DFT results

compound; space group; system; observed; theory; remark; result
ordered In0.5Al0.5As; No. 164; fixed GaAlAs2 cell; -; optB88-vdW; -; "density of states within about 0.2 eV of the Fermi level 0.355 states/eV per atom; mean Fermi velocity 6.269 10⁵ m/s"
Cu2CrF6; No. 136; -; -; DFT-r2SCAN; -; largest spin moment on one atom 2.900 μB
ordered InSe0.75S0.25; No. 156; -; -; GW (G0W0 from PBE); -; calculated band gap 0.9 eV
hexagonal gallium nitride; -; uniaxial strain ε = +1.5% along [11-20]; -; DFT-PBEsol; -; "energy relative to the unstrained cell 2.258 meV/atom; uniaxial stress, positive in tension 4.185 GPa"
rhombohedral perovskite potassium niobate; -; -; -; WC; -; calculated smallest direct gap 3.309 eV
SrHfO3; Amm2; -; -; DFT-PBEsol; -; energy relative to the P4mm structure 0.04 meV/atom
hexagonal cesium magnesium chloride; No. 194; under biaxial strain of -0.5% in the (0001) plane; -; DFT-PBE; -; "energy relative to the unstrained cell 0.266 meV/atom; mean in-plane stress, positive in tension -0.155 GPa"
ordered InTe0.5Se0.25S0.25; No. 156; under biaxial strain of +3% in the (0001) plane; -; PBE+D3(BJ); -; "lattice constant a 4.272 Å; lattice constant c 16.55 Å; density 5.242 g/cm³; mean distance to the nearest neighbour 2.747 Å; shortest distance from S to its first shell of neighbours 2.634 Å; longest distance from S to its first shell of neighbours 2.634 Å"
Ca2NF (calcium nitride fluoride); No. 164; -; -; DFT-PBEsol; -; volume 15 Å³/atom
Cu3Zn2Al5; Cm; +1.2% uniaxial strain along [001]; -; DFT (LDA); -; volume 14 Å³/atom
ordered In0.75Ga0.25Te0.5Se0.5; No. 5; uniaxial strain ε = -2.4% along [001]; -; DFT-PBEsol; -; volume 28 Å³/atom
PbZnSSe; No. 156; -; -; PET-MAD-S 1.6 (machine-learned potential); -; volume 28 Å³/atom
MgZnSe2; R3m; -; -; PET-OMAD-S+D3(BJ) (machine-learned potential); without LO-TO splitting; top optical phonon 306 cm-1
Co3Pd; C2/m; +1.5% biaxial strain in the (001) plane; -; DFT-PBEsol; -; net moment 1.4 μB/atom
LaLuO3 (lanthanum lutetium oxide); No. 156; uniaxial strain ε = -1% along [0001]; -; SevenNet-l3i5 (machine-learned potential); -; "energy relative to the unstrained cell 0.487 meV/atom; uniaxial stress, positive in tension -1.057 GPa"
ilmenite-type lithium niobate; -; under biaxial strain of +2.4% in the (0001) plane; unstrained LiNbO3 (R-3): highest zone-centre phonon 738 cm⁻¹ (powder, Raman scattering); PET-OMat-S (machine-learned potential); without LO-TO splitting; top optical phonon 731 cm-1
Ba2TiSnO6; No. 123; under an applied pressure of 4 GPa; -; DFT-PBEsol; -; "lattice constant a 5.689 Å; lattice constant c 4.041 Å; density 6.822 g/cm³; mean distance to the nearest neighbour 2.153 Å; mean distance from the Ba site to its 12 nearest neighbours 2.849 Å"
ordered Sn0.0625Ge0.0625Si0.875; No. 111; -; -; PET-OMat-S (machine-learned potential); -; lowest optical phonon at the zone centre (negative if imaginary) 88.04 cm⁻¹
K2BiNbO6; No. 25; -; -; DFT-r2SCAN; -; "density 5.722 g/cm³; mean distance to the nearest neighbour 2.150 Å; lattice constant a 4.083 Å; lattice constant b 8.143 Å; lattice constant c 4.156 Å; mean distance from the Bi site to its 6 nearest neighbours 2.079 Å"
MgSn5O6; No. 99; under biaxial strain of -0.8% in the (001) plane; -; r²SCAN+D3(BJ); -; calculated smallest direct gap 1.624 eV
HoCo2BSi; No. 63; -; -; DFT-PBE; -; energy of formation -0.6 eV/atom
Co2AsSb; Cm; -; -; revPBE; doubtful: it includes the strain energy of another functional's geometry; energy of formation 0.0 eV/atom
VSnS4; No. 12; -; -; DFT-HSE06; -; net moment 0.2 μB/atom
pyrite-type RuS2; Pa-3; -0.75% biaxial strain in the (001) plane; unstrained RuS2 (laurite, Pa-3): density 6.211 g/cm³ (calculated from X-ray cell); DFT-r2SCAN; -; "density 6.229 g/cm³; mean distance to the nearest neighbour 2.229 Å; shortest distance from S to its first shell of neighbours 2.172 Å; longest distance from S to its first shell of neighbours 2.358 Å; strain normal to the (001) plane 0.215 %"
SmPtSi3; No. 107; under biaxial strain of -0.5% in the (001) plane; -; DFT-PBE; -; "density of states within about 0.2 eV of the Fermi level 1.756 states/eV per atom; spin polarisation near the Fermi level 83.79 %; largest spin moment on one atom 5.391 μB; energy relative to the unstrained cell 0.500 meV/atom; mean in-plane stress, positive in tension -0.818 GPa"
SnWO5; No. 107; -; -; DFT-PBEsol; doubtful: it includes the strain energy of another functional's geometry; energy of formation -1.7 eV/atom
InF3 (indium fluoride); No. 221; under biaxial strain of -1.2% in the (001) plane; -; DFT-r2SCAN; doubtful; hole mass (harmonic mean over directions) 1.423 m_e
NiFI; -; sheet; -; PBE+U; -; largest spin moment on one atom 1.748 μB
Na2TaSbO6; No. 148; -; -; DFT-PBE; -; energy of formation -2.1 eV/atom
Sb2AlP2As; No. 156; -; -; optB88-vdW; doubtful: it relaxed to a cell whose proportions differ from the given one's by over 8%; volume 30 Å³/atom
γ-gallium selenide; No. 160; under biaxial strain of -2% in the (0001) plane; unstrained GaSe (phase not stated): electronic permittivity 7.443 (high frequency), refractive index 3 (at 514 nm); PBE+D3(BJ); doubtful; "mean electronic relative permittivity 7.902; long-wavelength refractive index (mean over directions) 2.811"
TaMoSe4; No. 187; -; -; PBE+D3(BJ); -; energy of formation -0.7 eV/atom